When perovskite barium zirconium sulfide (#62) is calculated with HSE06+D3, the electronic permittivity is 7.72. When B1 barium selenide is calculated with DFT-PBE, the electronic permittivity is 5.23. Experiment gives it an electronic permittivity of 4.97 (rock-salt). When siderite (iron carbonate) (#167) is calculated with PBE+U, the electronic permittivity is 3.47. We ran revPBE on α-germanium selenide (#62) (remark: it relaxed far from the starting structure) and found that its electronic permittivity is 6.91. When BaHo2ZnO5 (Pnma) is calculated with revPBE, the electronic permittivity is 4.50. We ran DFT (r2SCAN) on orthorhombic strontium pyroniobate (#36) (r2SCAN-D4 optimized structure) and found that its electronic permittivity is 4.37. We ran HSEsol on monoclinic calcium metavanadate (#12) and found that its electronic permittivity is 3.37. We ran revPBE+D3 on cubic ZrTe<sub>3</sub>O<sub>8</sub> (#206) and found that its electronic permittivity is 5.06. When rock-salt lithium bromide is calculated with B3LYP, the electronic permittivity is 3.12. Measurements on it find an electronic permittivity of 3.17. We ran BLYP on monoclinic potassium trimolybdate (#15) and found that its electronic permittivity is 2.97. We ran hybrid DFT (HSE06) on ilmenite cobalt titanate (r2SCAN-D4 optimized structure) (remark: on the structure from r²SCAN+D4) and found that its electronic permittivity is 5.25. In the lab, it shows an electronic permittivity of 4.08 (ilmenite, single crystal, along c, 300 K, far-infrared reflectivity fit). When sphalerite-type cadmium telluride is calculated with DFT-PBE, the electronic permittivity is 9.05. Measurements on CdTe (F-43m) find an electronic permittivity of 7.2 (zincblende, 300 K).